BaNiS2 [P4/nmm] by GGA-PBE (remark: doubtful) → near-Fermi-level density of states (DOS, window half-width ≈ 0.2 eV) 0.556 states/eV per atom
Ga5AlN6 [P3m1], P substituting for N (site 1 of 6), 1 in 24 by GGA-PBEsol → cell parameter a 3.197 angstrom, cell parameter along the c axis 15.62 angstrom, avg. dopant–NN distance (4 neighbors) 2.178 angstrom, atomic volume change ΔΩ/Ω0 2.748 %
(010) Ti6C5N surface [C2/m], d_slab = 4.5 Å by LDA → average distance from each atom to its closest neighbor 2.078 angstrom, distance between the top and bottom atomic planes of the slab 3.017 angstrom, minimum distance between any two atoms 2.030 angstrom
(001) rock-salt PbTe surface [Fm-3m], d_slab = 16.4 Å by RPBE → valence band maximum below the vacuum level 4.52 eV; vs expt.: PbTe (Fm-3m): ionisation energy 5 eV (photoemission threshold)
Bi2Sb2SeTe5 [Cm], neutral antimony vacancy defect (Vac_{Sb}) (next to 3 Se and 3 Te), relative to the pure elements, supercell of 30 atoms by LDA (remark: doubtful: it includes the strain energy of another functional's geometry) → defect formation enthalpy ΔHf 2.09 eV
TlInGeCl3I3 [R3m] by HSE06@PBE → calculated bandgap energy 0.87 eV
(010) InAl2GaAs3Sb surface [Cm], d_slab = 6.2 Å by GGA-PBEsol → calculated minimum direct band gap 0.384 eV
Nb4C3 [R-3m], boron incorporated on the carbon sublattice (B_{C}) (site 2 of 2), 1 in every 12 substituted by GGA-PBEsol → cell parameter a 3.125 angstrom, cell parameter along the c axis 30.53 angstrom, avg. dopant–NN distance (6 neighbors) 2.258 angstrom, atomic volume change ΔΩ/Ω0 0.520 %
Y2Sc2InN5 [C2/m], neutral yttrium vacancy defect (Vac_{Y}), relative to the pure elements, supercell of 30 atoms by GGA-PBEsol → defect formation enthalpy ΔHf 8.90 eV
pyrochlore Ir2Pb2O7, neutral interstitial iridium (Ir_{i}), relative to the pure elements, supercell of 44 atoms by MACE-MPA-0 (machine-learned potential) → defect formation enthalpy ΔHf 4.02 eV
2H-TaS2, 2D sheet, layer count 1 by LDA → WF 6.17 eV; vs expt.: TaS2 (P63/mmc): work function 5.6 eV
Si6CGe5 [Pmm2], neutral carbon vacancy defect (Vac_{C}), relative to the pure elements, supercell of 48 atoms by PET-OMAD-S (machine-learned potential) → defect formation enthalpy ΔHf 0.40 eV